DFT results

formula	symmetry	case	theory	remark	result	expt.
Bi2Te3-type In2Te3	-	-1.2% strain applied along the [0001] axis	LDA	-	calculated band gap 0.00 eV	unstrained In2Te3 (F-43m): band gap = 1.0 eV (298 K)
ordered InSn0.5Ge0.5S2	P2/m, #10	-	MACE-MPA-0 (machine-learned potential)	without LO-TO splitting	highest zone-center phonon 203 cm⁻¹	-
M'-GdTaO4	-	biaxially strained by +2% in the (001) plane, cell otherwise fixed	r2SCAN	without LO-TO splitting	highest zone-center phonon 784 cm⁻¹	-
double perovskite NaBa2O6I	-	-	HSE06	-	lattice constant a 8.348 Å; density 5.944 g/cm³; mean distance to the nearest neighbour 2.132 Å; mean distance from Ba to its 12 nearest neighbours 2.959 Å	a = 8.334 Å (time-of-flight neutron powder diffraction)
ordered NaMgAs0.5Sb0.5	P4mm, #99	-	HSE06	-	calculated smallest direct gap 1.391 eV	-
ordered ScP0.25As0.25Sb0.5	P2/m, #10	-	N12-SX	-	calculated band gap 0.00 eV	-
Hf2ZrMoSi2	Fmm2, #42	-	PBEsol	-	calculated band gap 0.00 eV	-
SrGa2Te4	I422, #97	-	PBEsol	-	volume 31.6 Å³ per atom	SrGa2Te4 (Cccm): volume = 32.54 Å³/atom (diffraction)
Ni3Sn	I4/mmm	-	r2SCAN	without LO-TO splitting	highest zone-center phonon 260 cm⁻¹	-
CuGa7	Fm-3m	-	HSE06	-	formation energy 0.06 eV per atom	-
Ba2CrSbO6	Fm-3m, #225	-	N12	without LO-TO splitting	highest zone-center phonon 743 cm⁻¹	-
BeZnS2	Pmc21, #26	-	r2SCAN	-	energy relative to the I-42d structure 13.11 meV/atom	-
ZnTe	P6422, #181	-2.4% (11-20) biaxial strain	BEEF-vdW	-	lowest optical phonon at the zone centre (negative if imaginary) 10.49 cm⁻¹	-
MgNiIn	I4mm, #107	-	HSE06	doubtful: it includes the strain energy of another functional's geometry	formation energy -0.18 eV per atom	-
LuInW2O8	P-3m1, #164	-	PET-OMat-S (machine-learned potential)	-	volume 19.8 Å³ per atom	-
VSn2S2Se4	P3m1	-	r2SCAN+rVV10	-	lowest optical phonon at the zone centre (negative if imaginary) -147.3 cm⁻¹	-